With anisotropic Eliashberg theory in PBEsol, we obtain for Sc3TcAl3Ge2 (space group P-62m, hexagonal) a Tc (aniso. Eliashberg) of 0.0 K.
Calculations on TlSeCN (space group Pbcm, orthorhombic) with r²SCAN+rVV10 yield a formation energy per atom of 0.10 eV per atom.
With PBE, for the best-conducting or the mean polarisation, we obtain for Lu2BC2 (space group I4/mmm, tetragonal) (wavelength: 633, thickness: 10) an energy ħω_pl of the lowest plasma resonance (highest-conductivity or mean polarisation) of 16.88 eV.
With HSE, we obtain for Cd2P3I (space group C2/c, monoclinic) a V/N of 24.2 A^3/atom. As measured, Cd2P3I (Cc) has a volume of 23.74 Å³/atom (diffraction).
With r²SCAN, we obtain for VSiN3 (space group Cc, monoclinic) a theoretical lowest direct bandgap of 1.51 eV.
With r²SCAN, we obtain for CoNiP (space group F-43m, cubic) a formation energy per atom of -0.51 eV per atom.
With r²SCAN, we obtain for CuSi3P4 (space group I-42m, tetragonal) a magnetization M of 0.00 μB per atom.
With r²SCAN+U, we obtain for cubic double perovskite Sr2CoSbO6 (treated as non-magnetic) a theoretical band gap of 1.16 eV.
With GGA-PBEsol, we obtain for Zr2B2S (space group P-6m2, hexagonal) a room-temperature resistivity of 14.1 micro-ohm cm.
With r²SCAN, we obtain for Y3Co3Ga8 (space group Immm, orthorhombic) a maximum local magnetic moment of 1.75 Bohr magnetons, a μ0M of 0.00 T, a magnitude of the spin polarisation P at the Fermi energy of 0.0 % and a ferromagnetic stabilization energy relative to the lowest competing magnetic order of -27 meV per magnetic atom.
With r²SCAN, we obtain for Mg4Cd2In2Te (space group P-3m1, trigonal) an integrated solar absorptance A_sol of an optically flat surface of 19 %, a −Re(ε)/Im(ε) at a wavelength of 800 nm of 0.87, a spectral reflectance at 800 nm of 78 % and a visible light transmittance of a film 10 nm thick of 19 %.
Calculations on LiWO3F (space group C2/m) with r²SCAN+rVV10 yield a V/N of 12.5 A^3/atom.